- Ag₃Rb₂CsAs₂ [R-3m, No. 166], -4.5% equibiaxial strain in (0001): TASK harmonic average of the effective mass of holes over crystal directions 0.618 m0
- ordered Hf₀.₅Ti₀.₅O₂ [P2₁2₁2₁, No. 19]: DFT-HSE06 calculated minimum direct band gap 4.240 eV
- B1 strontia, +1% equibiaxial strain in (110): rigid-ion Morse (force field) atomic volume 17.2 Å3/atom; vs measured: unstrained SrO (Fm-3m): volume = 14.99 Å³/atom (diffraction)
- W2Rh2CoAl5 [P-1], C2/m order: r2SCAN+rVV10 calculated energy band gap 0.00 eV
- TlInB2O6 [R-3], -3% biaxial strain in the (11-20) plane, other dimensions held: DFT (LDA) effective mass of electrons 0.51 m0
- TlMoOCl₄ [C2, No. 5]: rev-vdW-DF2 formation enthalpy -1.33 eV per atom
- Cu₇Pt₅ [Cmmm, No. 65]: DFT-r2SCAN formation enthalpy -0.11 eV per atom
- Ta2IrAl5 [C2/m]: DFT (LDA) calculated energy band gap 0.00 eV